DFT results

ordered MoS0.5SeTe0.5 (space group P3m1), neutral Se vacancy (site 1 of 2), under +1.6% of biaxial strain in the (0001) plane, 24-atom cell | PBE+D3(BJ) | average outward movement of the atoms coordinating the defect site: -0.053 angstrom | maximum host-atom displacement: 0.065 angstrom
NbW(010) surface (space group Cmme), 4.5 Å film | GGA-PBE | E_vac − E_F: 4.68 eV
InGa2AlO6 (space group Cm) | HSE | calculated bandgap energy: 3.88 eV
R8 elemental silicon (space group R-3), neutral lattice vacancy (site 1 of 2), 32-atom cell | GGA-PBE | average outward movement of the atoms coordinating the defect site: -0.384 angstrom | maximum host-atom displacement: 1.143 angstrom
rutile VO2 (space group P42/mnm), (001) surface, 4.3 Å film | RPBE | DOS near E_F (about ±0.2 eV): 0.343 states/eV per atom | spin polarisation of the electronic states near the Fermi level: 98.94 % | maximum spin magnetic moment on a single atom: 0.843 Bohr magnetons
ordered Al0.5Ga0.5N(11-20) surface (space group P3m1), 4.8 Å film | GGA-PBE | calculated smallest valence-to-conduction band gap at the same k-point: 1.510 eV
K3SbTe4 (space group I-43m), P substituting for Te, 1 in 16 | GGA-PBEsol | total spin moment per cell: 1 Bohr magnetons | maximum spin magnetic moment on a single atom: 0.279 Bohr magnetons
PdAu (space group Pm-3m), (110) surface, 9.1 Å film | DFT-LDA (remark: doubtful) | DOS near E_F (about ±0.2 eV): 0.770 states/eV per atom
indium(II) telluride (space group R3m), 2D slab, 2 layers | PBE0@PBE | CBM depth below vacuum: 3.52 eV
AlGa2PAs2 (space group P1) | GGA-PBEsol | V/N: 21.9 A^3/atom
Cu5Ag3 (space group I4/mmm) | PET-MAD-S 1.6 (machine-learned potential) | θ_D from elastic constants: 302.5 K
3R-tungsten(IV) sulfide, 2D slab, 2 layers | DFT-LDA (remark: doubtful) | IP: 5.43 eV; vs experiment: WS2 (R3m): ionisation energy = 5.74 eV (film, 1 layer)
ordered Ba0.5Sr0.5Ti0.5Zr0.5O3 (space group Pmmm) | MACE-MPA-0 (machine-learned potential) (remark: doubtful: the cell and its end members may not have kept one structure) | E_mix (ref. Ba2TiZrO6 and Sr2TiZrO6, both P4/mmm): 2.795 meV atom⁻¹
RuAg2(111) surface (space group Fm-3m), 7.2 Å film | PET-OMat-S (machine-learned potential) | γ_surf: 0.77 J m⁻²
inverse Heusler Mn2RuSi | GGA-PBE (remark: doubtful) | net spin moment: 0.50 μB/atom
In2GaAs2Sb(11-20) surface (space group P3m1), 8.6 Å film | PBE+D4 | IP: 4.79 eV